{"compound": "norsethite BaMgC2O6", "space_group": "R-3m", "system": "(11-20)-oriented surface, t_film = 10.2 Å", "method": "PET-MAD-S 1.6+D3(BJ) (machine-learned potential)", "surface energy σ [J/m^2]": 1.0}
{"compound": "NiSi", "space_group": "Pmmn", "method": "PBE", "remark": "doubtful: it includes the strain energy of another functional's geometry", "formation energy from the elements [eV per atom]": -0.4, "experimental value": "NiSi (Pnma): formation enthalpy = -20.5 kcal/mol (298 K)"}
{"compound": "Cu2GeSe3 (copper germanium selenide)", "space_group": "Cc", "system": "(010)-oriented surface, t_film = 6.0 Å", "method": "PBE", "calculated band gap [eV]": 0.0, "experimental value": "bulk Cu2GeSe3 (Cc): band gap = 0.81 eV (300 K, optical absorption edge)"}
{"compound": "TiHfCN", "space_group": "R3m", "system": "neutral Ti vacancy, 28-atom cell", "method": "r2SCAN", "average displacement of first-nearest-neighbor atoms away from the defect site [Å]": 0.118, "maximum host-atom displacement [Å]": 0.135}
{"compound": "WReO6", "space_group": "Cmmm", "system": "V(O)^0 (site 2 of 6), simulation box of 24 atoms", "method": "r2SCAN", "average displacement of first-nearest-neighbor atoms away from the defect site [Å]": 0.166, "maximum host-atom displacement [Å]": 0.356}
{"compound": "2H-germanium", "system": "V(Ge)^0, 36-atom simulation cell, with respect to the elemental phases", "method": "PBE", "remark": "doubtful: it includes the strain energy of another functional's geometry", "defect formation enthalpy ΔH_f [eV]": 1.6, "experimental value": "Ge (Fd-3m): vacancy formation energy = 2.01 eV (from quenched-in thermal acceptors, quenching and annealing)"}
{"compound": "CsCl (cesium chloride)", "space_group": "Pm-3m", "system": "Br(Cl), 1 of 16 replaced", "method": "LDA", "cell parameter a [Å]": 3.979, "doped-site bond distance d_avg, averaged over the 8 nearest neighbours [Å]": 3.491, "volumetric strain based on volume per atom [%]": 0.918}
{"compound": "HfTaPtSe6", "space_group": "Cm", "system": "sheet, 1 layer", "method": "r2SCAN+rVV10", "remark": "doubtful", "electronic density of states near the Fermi level (within about 0.2 eV) [states/eV per atom]": 0.413}